According to DFT-PBEsol, a neutral Hf-on-Zr antisite in monoclinic HZO [#11] (supercell size: 24 atoms) has a calculated widest gap near the Fermi level of 4.278 eV and a calculated gap between filled and empty levels of 4.278 eV. In experiments on undoped InGaZnO4 (R-3m), the band gap is 3.5 eV (single crystal). At the PBE0@PBE level, a neutral O vacancy (next to 1 Ga and 3 In) in InGaZnO4 [R3m] (28-atom cell) shows a calculated widest gap near the Fermi level of 1.809 eV and a calculated gap between filled and empty levels of 1.809 eV. At the PBE0@PBE level, a substitutional S impurity at the Se site in cubic sodium selenoantimonate [#217] (substituted fraction x = 1/16) (remark: doubtful) shows a calculated widest gap near the Fermi level of 2.562 eV. As measured, GaP (F-43m) has a band gap of 2.3 eV (p-type). According to vdW-DF-C09, gallium(III) phosphide has a calculated widest gap near the Fermi level of 1.545 eV and a calculated gap between filled and empty levels of 1.545 eV. According to rSCAN, As substituting for Se in BiSbSeTe2 [R3m] (1 in 7) has a calculated widest gap near the Fermi level of 0.212 eV and a calculated gap between filled and empty levels of 0.000 eV. According to DFT-PBEsol, N substituting for O (site 1 of 4) in Y2TaNbO8 [C2] (1 in 16) has a calculated widest gap near the Fermi level of 2.770 eV and a calculated gap between filled and empty levels of 0.486 eV. Experiment gives CuAlS2 (I-42d) a band gap of 3.49 eV (chalcopyrite, 300 K, direct, electroreflectance). According to B3LYP, chalcopyrite copper aluminum sulfide has a calculated widest gap near the Fermi level of 3.404 eV and a calculated gap between filled and empty levels of 3.404 eV. According to PBE0, rhombohedral MgScGaO4 (magnesium scandium gallium oxide) [#160] has a calculated widest gap near the Fermi level of 5.454 eV and a calculated gap between filled and empty levels of 5.454 eV. According to HSE06@PBE, a substitutional Si impurity at the Sn site in inverse spinel zinc orthostannate [#74] (substituted fraction x = 1/4) has a calculated widest gap near the Fermi level of 2.813 eV and a calculated gap between filled and empty levels of 2.813 eV. According to AM05, trigonal AlB4GaN6 [#156] has a calculated widest gap near the Fermi level of 3.052 eV and a calculated gap between filled and empty levels of 3.052 eV. According to AM05, Hg substituting for B in cristobalite-type BPO4 [I-4] (1 in 8) has a calculated widest gap near the Fermi level of 4.023 eV and a calculated gap between filled and empty levels of 0.271 eV. According to mBJ, a neutral Sn-on-Si antisite (site 2 of 2) in tetragonal HfO8Si2Sn [#119] (supercell size: 36 atoms) has a calculated widest gap near the Fermi level of 3.691 eV and a calculated gap between filled and empty levels of 3.691 eV. According to WC, a substitutional Pb impurity at the Sb site (6-fold site) in a sheet of Bi2S3Sb2Te3 (substituted fraction x = 1/4) (remark: doubtful: the moment doesn't fit the electron count, so bands are partly filled on this k-mesh) has a calculated widest gap near the Fermi level of 1.064 eV and a calculated gap between filled and empty levels of 0.000 eV. At the WC level, a substitutional Br impurity at the S site (4-fold site) in a sheet of BiCaFS2 (12.5% Br doping) shows a calculated widest gap near the Fermi level of 0.235 eV and a calculated gap between filled and empty levels of 0.000 eV. Measurements on undoped ZnO (P63mc) find a band gap of 3.2 eV (bulk). According to DFT-HSE06, a substitutional N impurity at the O site in zinc(II) oxide (substituted fraction x = 1/18) has a calculated widest gap near the Fermi level of 1.790 eV, a calculated gap between filled and empty levels of 0.000 eV, a net spin moment of the cell of 1 μB and a largest spin moment on one atom of 0.426 μB. At the PBEsol0 level, a neutral S-on-W antisite (site 2 of 4) in W4S3Se5 [Pm] (24-atom cell) (remark: doubtful) shows a calculated widest gap near the Fermi level of 0.985 eV. According to vdW-DF, a substitutional As impurity at the Ge site in tetragonal GePt2SiTi2 [#115] (substituted fraction x = 1/4) (remark: doubtful: the moment doesn't fit the electron count, so bands are partly filled on this k-mesh) has a calculated widest gap near the Fermi level of 0.807 eV and a calculated gap between filled and empty levels of 0.000 eV. According to HSEsol, a substitutional Li impurity at the Na site in monoclinic BMgNaO3 [#15] (substituted fraction x = 1/6) has a calculated widest gap near the Fermi level of 5.597 eV and a calculated gap between filled and empty levels of 5.597 eV. At the HSE03 level, orthorhombic Cd5SSe4 [#44] shows a calculated widest gap near the Fermi level of 1.383 eV and a calculated gap between filled and empty levels of 1.383 eV. According to DFT-r2SCAN, a substitutional Te impurity at the Sb site (site 3 of 5) in triclinic Al3AsGa3Sb5 [#1] (substituted fraction x = 1/10) has a calculated widest gap near the Fermi level of 0.373 eV and a calculated gap between filled and empty levels of 0.000 eV. At the GFN1-xTB (tight binding) level, a substitutional Te impurity at the S site (site 3 of 3) in trigonal S3SeW2 [#156] (substituted fraction x = 1/12) shows a calculated widest gap near the Fermi level of 1.349 eV and a calculated gap between filled and empty levels of 1.349 eV. Experiment gives Se (P3121) a band gap of 1.86 eV. According to DFT-r2SCAN, trigonal selenium [#152] has a calculated widest gap near the Fermi level of 0.668 eV and a calculated gap between filled and empty levels of 0.668 eV. In experiments on undoped RbCl (Fm-3m), the band gap is 8.29 eV. According to DFT-PBE, a substitutional Se impurity at the Cl site in rhombohedral rubidium chloride [#166] (+1% (111) epitaxial strain, dopant fraction 1/16) has a calculated widest gap near the Fermi level of 3.509 eV and a calculated gap between filled and empty levels of 0.000 eV. At the DFT-PBEsol level, a neutral vacancy on the Ga sublattice (site 6 of 7) in triclinic InGa7As8 (indium gallium arsenide) [#1] (supercell size: 32 atoms) shows a calculated widest gap near the Fermi level of 0.222 eV and a calculated gap between filled and empty levels of 0.000 eV. According to DFT-PBE, a substitutional As impurity at the N site (site 4 of 6) in monoclinic GaAlN2 (gallium aluminum nitride) [#8] (substituted fraction x = 1/18) has a calculated widest gap near the Fermi level of 1.774 eV and a calculated gap between filled and empty levels of 1.774 eV. According to PBE+D3(BJ), a neutral S-on-Se antisite (site 1 of 3) in trigonal GaIn3SSe3 [#156] (supercell size: 32 atoms) has a calculated widest gap near the Fermi level of 0.512 eV and a calculated gap between filled and empty levels of 0.512 eV. According to HSE03, WMoO4 [P-6m2] has a calculated widest gap near the Fermi level of 0.798 eV and a calculated gap between filled and empty levels of 0.798 eV. According to WC, monoclinic YScAl4N6 (yttrium scandium aluminum nitride) [#8] has a calculated widest gap near the Fermi level of 2.535 eV and a calculated gap between filled and empty levels of 2.535 eV. In the lab, MgZnO2 (alloy, P63mc) shows a band gap of 4.5 eV (film). According to LDA (VWN), rhombohedral MgZnO2 (magnesium zinc oxide) [#166] (biaxial ε_∥ = -1.6% in (0001) ∥ {111}_cubic) has a calculated widest gap near the Fermi level of 2.467 eV and a calculated gap between filled and empty levels of 2.467 eV. At the DFT-r2SCAN level, a neutral C vacancy (site 4 of 4) in CaMgC4 [Cm] (24-atom cell) shows a calculated widest gap near the Fermi level of 0.930 eV and a calculated gap between filled and empty levels of 0.930 eV. In experiments on CuBiSCl2 (Cmcm), the optical gap is 1.25 eV (at an unstated temperature, by diffuse reflectance, on a polycrystalline sample). According to r2SCAN+rVV10, I substituting for S in CuBiSCl2 [Cmcm] (1 in 6) has a calculated widest gap near the Fermi level of 0.573 eV and a calculated gap between filled and empty levels of 0.000 eV. According to DFT-PBEsol, a substitutional Y impurity at the Cd site in cubic MgCd3O4 (magnesium cadmium oxide) [#215] (8.33% Y doping) has a calculated widest gap near the Fermi level of 0.422 eV and a calculated gap between filled and empty levels of 0.000 eV.